Simulation summary

According to SevenNet-0 (machine-learned potential), ScNi2Ga7 [I4/mmm] has an elastic stiffness c44 of 16.47 GPa, a Poisson's ratio from the Hill-averaged bulk and shear moduli of 0.387, a v_L (polycrystal) of 3.977 km s⁻¹, a polycrystalline shear wave velocity of 1.705 km s⁻¹ and a Debye temperature from elastic constants of 226.9 K.
According to MACE-MPA-0 (machine-learned potential), Li2ReSe3 [R-3c] has an elastic stiffness c44 of 48.55 GPa, a Poisson's ratio from the Hill-averaged bulk and shear moduli of 0.244, a v_L (polycrystal) of 3.948 km s⁻¹, a polycrystalline shear wave velocity of 2.297 km s⁻¹ and a Debye temperature from elastic constants of 291.9 K.
According to PET-OMat-S (machine-learned potential), Au5Li [P-62m] has an elastic stiffness c44 of 19.09 GPa, a Poisson's ratio from the Hill-averaged bulk and shear moduli of 0.411, a v_L (polycrystal) of 2.924 km s⁻¹, a polycrystalline shear wave velocity of 1.135 km s⁻¹ and a Debye temperature from elastic constants of 148.0 K.
According to PET-OMat-S (machine-learned potential), F6MoV [R-3] has an elastic stiffness c44 of 34.71 GPa, a Poisson's ratio from the Hill-averaged bulk and shear moduli of 0.020, a v_L (polycrystal) of 3.330 km s⁻¹, a polycrystalline shear wave velocity of 2.331 km s⁻¹ and a Debye temperature from elastic constants of 307.8 K.
According to PET-OMAD-S (machine-learned potential), AgInBi [R3m] has an elastic stiffness c44 of 6.05 GPa, a Poisson's ratio from the Hill-averaged bulk and shear moduli of 0.438, a v_L (polycrystal) of 2.701 km s⁻¹, a polycrystalline shear wave velocity of 0.899 km s⁻¹ and a Debye temperature from elastic constants of 105.3 K.
At the EAM (force field) level, MoPd5 [P-62m] shows an elastic stiffness c44 of 27.60 GPa, a Poisson's ratio from the Hill-averaged bulk and shear moduli of 0.393, a v_L (polycrystal) of 4.350 km s⁻¹, a polycrystalline shear wave velocity of 1.827 km s⁻¹ and a Debye temperature from elastic constants of 247.5 K.
At the PET-OMat-S (machine-learned potential) level, AlC2VW2 [P63/mmc] shows an elastic stiffness c44 of 128.2 GPa, a Poisson's ratio from the Hill-averaged bulk and shear moduli of 0.283, a v_L (polycrystal) of 6.095 km s⁻¹, a polycrystalline shear wave velocity of 3.354 km s⁻¹ and a Debye temperature from elastic constants of 487.4 K.
According to MACE-MPA-0 (machine-learned potential), GdNiGa4Ge2 [R-3m] has an elastic stiffness c44 of 23.65 GPa, a Poisson's ratio from the Hill-averaged bulk and shear moduli of 0.314, a v_L (polycrystal) of 3.930 km s⁻¹, a polycrystalline shear wave velocity of 2.046 km s⁻¹ and a Debye temperature from elastic constants of 254.6 K.
At the MACE-MPA-0 (machine-learned potential) level, Cd2Se7Zn5 [R3m] shows an elastic stiffness c44 of 16.89 GPa, a Poisson's ratio from the Hill-averaged bulk and shear moduli of 0.323, a v_L (polycrystal) of 3.882 km s⁻¹, a polycrystalline shear wave velocity of 1.986 km s⁻¹ and a Debye temperature from elastic constants of 225.1 K.
According to PET-OMat-S (machine-learned potential), Ta4VW5 [P4/mmm] has an elastic stiffness c44 of 53.98 GPa, a Poisson's ratio from the Hill-averaged bulk and shear moduli of 0.378, a v_L (polycrystal) of 4.359 km s⁻¹, a polycrystalline shear wave velocity of 1.929 km s⁻¹ and a Debye temperature from elastic constants of 254.0 K.
According to PET-OMAD-S (machine-learned potential), Zr4Cu3 [I4/mmm] has an elastic stiffness c44 of 62.18 GPa, a Poisson's ratio from the Hill-averaged bulk and shear moduli of 0.336, a v_L (polycrystal) of 4.701 km s⁻¹, a polycrystalline shear wave velocity of 2.337 km s⁻¹ and a Debye temperature from elastic constants of 299.8 K.
At the PET-OMat-S (machine-learned potential) level, Mn3Co4Si [I4/mmm] shows an elastic stiffness c44 of 138.8 GPa, a Poisson's ratio from the Hill-averaged bulk and shear moduli of 0.293, a v_L (polycrystal) of 6.658 km s⁻¹, a polycrystalline shear wave velocity of 3.600 km s⁻¹ and a Debye temperature from elastic constants of 532.2 K.
According to MACE-MPA-0 (machine-learned potential), CoRh5 [P4/mmm] has an elastic stiffness c44 of 172.0 GPa, a Poisson's ratio from the Hill-averaged bulk and shear moduli of 0.279, a v_L (polycrystal) of 6.245 km s⁻¹, a polycrystalline shear wave velocity of 3.458 km s⁻¹ and a Debye temperature from elastic constants of 478.4 K.
According to DFT (PBEsol), HfMgTi2P2 [I4mm] has an elastic stiffness c44 of 71.69 GPa, a Poisson's ratio from the Hill-averaged bulk and shear moduli of 0.304, a v_L (polycrystal) of 5.792 km s⁻¹, a polycrystalline shear wave velocity of 3.075 km s⁻¹ and a Debye temperature from elastic constants of 406.9 K.
According to PET-OMat-S+D3(BJ) (machine-learned potential), AlInTe3 [R3m] has an elastic stiffness c44 of 9.38 GPa and a Poisson's ratio from the Hill-averaged bulk and shear moduli of 0.329.
At the r2SCAN meta-GGA level, body-centered cubic thallium metal shows an elastic stiffness c44 of 9.31 GPa and a Poisson's ratio from the Hill-averaged bulk and shear moduli of 0.407. Experimentally, it has a C44 of 12 GPa (at 523 K, by inelastic neutron scattering). Experimentally, Tl (P63/mmc) has a Poisson's ratio of 0.45 (polycrystal, 295 K).
At the PET-OMAD-S (machine-learned potential) level, C3Hf4Sn [P63/mmc] shows an elastic stiffness c44 of 112.3 GPa, a Poisson's ratio from the Hill-averaged bulk and shear moduli of 0.231, a v_L (polycrystal) of 5.037 km s⁻¹, a polycrystalline shear wave velocity of 2.979 km s⁻¹ and a Debye temperature from elastic constants of 401.4 K.
At the r2SCAN meta-GGA level, MnZn3Pt12 [Im-3m] shows an elastic stiffness c44 of 100.8 GPa, a largest on-site spin moment of 4.112 μ_B, a Poisson's ratio from the Hill-averaged bulk and shear moduli of 0.349, a v_L (polycrystal) of 4.311 km s⁻¹, a polycrystalline shear wave velocity of 2.077 km s⁻¹ and a Debye temperature from elastic constants of 283.0 K.
According to SevenNet-0 (machine-learned potential), Lu4SnSiS2 [I-4m2] has an elastic stiffness c44 of 6.94 GPa, a Poisson's ratio from the Hill-averaged bulk and shear moduli of 0.368, a v_L (polycrystal) of 3.753 km s⁻¹, a polycrystalline shear wave velocity of 1.717 km s⁻¹ and a Debye temperature from elastic constants of 203.1 K.
According to MACE-MPA-0 (machine-learned potential), Fe2AlSi [P4/mmm] has an elastic stiffness c44 of 149.2 GPa, a Poisson's ratio from the Hill-averaged bulk and shear moduli of 0.260, a v_L (polycrystal) of 7.901 km s⁻¹, a polycrystalline shear wave velocity of 4.502 km s⁻¹ and a Debye temperature from elastic constants of 672.9 K.
According to SevenNet-0 (machine-learned potential), Co3Fe2Pd2 [R3m] has an elastic stiffness c44 of 28.59 GPa, a Poisson's ratio from the Hill-averaged bulk and shear moduli of 0.386, a v_L (polycrystal) of 4.795 km s⁻¹, a polycrystalline shear wave velocity of 2.067 km s⁻¹ and a Debye temperature from elastic constants of 297.8 K.
At the MACE-MPA-0 (machine-learned potential) level, Ag5Sn2 [P4/mmm] shows an elastic stiffness c44 of 26.63 GPa, a Poisson's ratio from the Hill-averaged bulk and shear moduli of 0.431, a v_L (polycrystal) of 2.826 km s⁻¹, a polycrystalline shear wave velocity of 0.986 km s⁻¹ and a Debye temperature from elastic constants of 120.5 K.
At the PET-OMat-S (machine-learned potential) level, As2CaCePd2 [P-3m1] shows an elastic stiffness c44 of 26.78 GPa, a Poisson's ratio from the Hill-averaged bulk and shear moduli of 0.325, a v_L (polycrystal) of 4.112 km s⁻¹, a polycrystalline shear wave velocity of 2.095 km s⁻¹ and a Debye temperature from elastic constants of 252.4 K.
At the SevenNet-l3i5 (machine-learned potential) level, Co2Ni4PdPt [P-4m2] shows an elastic stiffness c44 of 99.50 GPa, a Poisson's ratio from the Hill-averaged bulk and shear moduli of 0.331, a v_L (polycrystal) of 5.257 km s⁻¹, a polycrystalline shear wave velocity of 2.644 km s⁻¹ and a Debye temperature from elastic constants of 384.5 K.